Compound, Symmetry, System, Functional, Volume per atom [Å3/atom], observed
AgCu2Al4, R-3m, at 2 GPa, EAM (force field), 15.2, -
CuGa2PS2, I-4m2, under uniaxial strain of +1.5% in the [001] direction, revTPSS, 19.3, -
Mn2Fe3In4, P-3m1, P = 12 GPa, HSE06, 15.6, -
Nb2ReSe4Te2, P3m1, -, r2SCAN+rVV10, 23.9, -
NaZnBi, P4/nmm, -, PET-MAD-S 1.6 (machine-learned potential), 25.7, -
Mn3Fe2Co2, R3m, -, SevenNet-l3i5 (machine-learned potential), 10.6, -
Pd2B, Pnnm, under uniaxial strain of -1.6% in the [010] direction, PET-OMat-S (machine-learned potential), 12.9, unstrained Pd2B (Pnnm): volume = 12.47 Å³/atom (diffraction)
ordered Nb3Mo0.25W0.75, I4/mmm, -, MACE-MPA-0 (machine-learned potential), 17.6, -
Ti4CoNi3, P-1, ordered P-1 structure with 38% unlike-atom pairs, PBEsol, 13.2, -
SiCl3, R-3, -, rev-vdW-DF2, 28.4, -
monoclinic AlNbO4, -, under uniaxial strain of -0.75% in the [010] direction, PET-MAD-S 1.6+D3(BJ) (machine-learned potential), 11.6, -
V2CrFe, Fm-3m, -, PBEsol, 11.6, -